DFT results

compound, symmetry, system, measured, method, remark, average volume per atom [Å^3/atom]
Hf2TaNbGe2, P-4m2, -, -, MS1, -, 18.0
WRu2Zn, P4/mmm, -, -, DFT-HSE06, -, 14.1
strontia, P63/mmc, initially wurtzite, SrO (Fm-3m): volume = 17.01 Å³/atom (diffraction), MACE-MPA-0 (machine-learned potential), -, 21.1
LiLuSi2O6, R-3, -, -, DFT (LDA), -, 10.1
Sc2TiIn3, P4/mmm, -, -, DFT-r2SCAN, -, 21.2
Sn2PtS3Se3, Cm, -, -, rVV10, -, 23.7
La2ZnPtO6, R-3, -, -, DFT-HSE06, -, 12.5
3R-MoSSe, -, -, -, DFT (LDA), -, 18.0
Ti4C2GeCd, P-6m2, -, -, BEEF-vdW, -, 14.4
ZnSiPSb, Cc, +0.75% biaxial strain in the (001) plane, -, DFT-r2SCAN, -, 23.0
NbNi2Cu, P4/mmm, -, -, DFT-HSE06, -, 12.7
KTlPdCl3Br, Pm, -, -, DFT-PBEsol, -, 30.0
Sr4YSc7O16, Pm, at 8 GPa, -, DFT-PBEsol, -, 11.9
MnNi3Ga2, P-3m1, (0001) plane strained biaxially by +0.75%, -, DFT-HSE06, doubtful, 12.5
ScRhPtZn, F-43m, -, -, DFT-r2SCAN, -, 15.2
MnNi2, Fd-3m, -, -, r2SCAN+rVV10, not the ground state, 11.9